Calculated properties

kanonaite (AlMnSiO$_{5}$)
functional: r2SCAN+U
cell volume per atom: 11.5 Å³ per atom

monoclinic CrRbP$_{2}$Se$_{3}$S$_{4}$ (No. 5)
functional: r2SCAN+rVV10
cell volume per atom: 25.6 Å³ per atom

tetragonal Fe$_{5}$MnHf$_{2}$B$_{2}$ (No. 127)
functional: r2SCAN meta-GGA
cell volume per atom: 11.8 Å³ per atom

Ba3Au4Si4 (C2/m)
functional: r2SCAN meta-GGA
cell volume per atom: 24.4 Å³ per atom

La3Ga2AlO9 (P-3m1)
functional: r2SCAN meta-GGA
cell volume per atom: 11.4 Å³ per atom

orthorhombic PdNiMg$_{2}$As$_{2}$ (No. 72)
functional: r2SCAN meta-GGA
cell volume per atom: 16.6 Å³ per atom

Li2LaCeSe4 (P2/m)
functional: r2SCAN+rVV10
cell volume per atom: 25.3 Å³ per atom

orthorhombic ordered LaGa$_{1.5}$Al$_{0.5}$ (No. 69)
functional: r2SCAN meta-GGA
cell volume per atom: 24.3 Å³ per atom

tetragonal Bi$_{2}$Mg (No. 139)
functional: r2SCAN+rVV10
cell volume per atom: 28.6 Å³ per atom

Mg2InGa6 (Immm)
functional: r2SCAN meta-GGA
cell volume per atom: 19.9 Å³ per atom

triclinic NbTi$_{3}$Sb (No. 2)
functional: r2SCAN meta-GGA
cell volume per atom: 18.0 Å³ per atom

hexagonal Al$_{3}$RhMg$_{3}$Si$_{2}$ (No. 189)
functional: r2SCAN meta-GGA
cell volume per atom: 16.9 Å³ per atom

orthorhombic BeNaB$_{3}$O$_{6}$ (No. 33)
functional: r2SCAN meta-GGA
cell volume per atom: 10.8 Å³ per atom
experimental value: volume = 10.85 Å³/atom (293 K, diffraction)

orthorhombic OsCuF$_{7}$ (No. 74)
functional: r2SCAN+U
cell volume per atom: 15.2 Å³ per atom

orthorhombic Al$_{2}$GaMg$_{5}$ (No. 63)
functional: r2SCAN meta-GGA
cell volume per atom: 19.9 Å³ per atom

Ba4Ca5 (I4/mmm)
functional: r2SCAN meta-GGA
cell volume per atom: 53.2 Å³ per atom

tetragonal MnLaSiN (No. 129)
functional: r2SCAN meta-GGA
cell volume per atom: 16.2 Å³ per atom

SrAuBi (P63/mmc)
functional: r2SCAN+rVV10
cell volume per atom: 29.3 Å³ per atom
experimental value: volume = 28.80 Å³/atom (diffraction)

Zr2NbPd9 (P4/mmm)
functional: r2SCAN meta-GGA
cell volume per atom: 15.8 Å³ per atom

Sr5Ir2Zn5 (C2/m)
functional: r2SCAN meta-GGA
cell volume per atom: 27.1 Å³ per atom

tetragonal Bi$_{2}$LaO$_{4}$F (No. 123)
functional: r2SCAN meta-GGA
cell volume per atom: 16.6 Å³ per atom

monoclinic Ba$_{2}$CuAs$_{2}$O$_{8}$ (No. 12)
functional: r2SCAN+U
cell volume per atom: 17.3 Å³ per atom

triclinic C$_{22}$H$_{16}$N$_{2}$O$_{2}$ (No. 2)
functional: r2SCAN+rVV10
cell volume per atom: 8.7 Å³ per atom
experimental value: volume = 9.08 Å³/atom (123 K, diffraction)

Hf3ZrC2Se2 (P3m1)
functional: r2SCAN meta-GGA
cell volume per atom: 16.0 Å³ per atom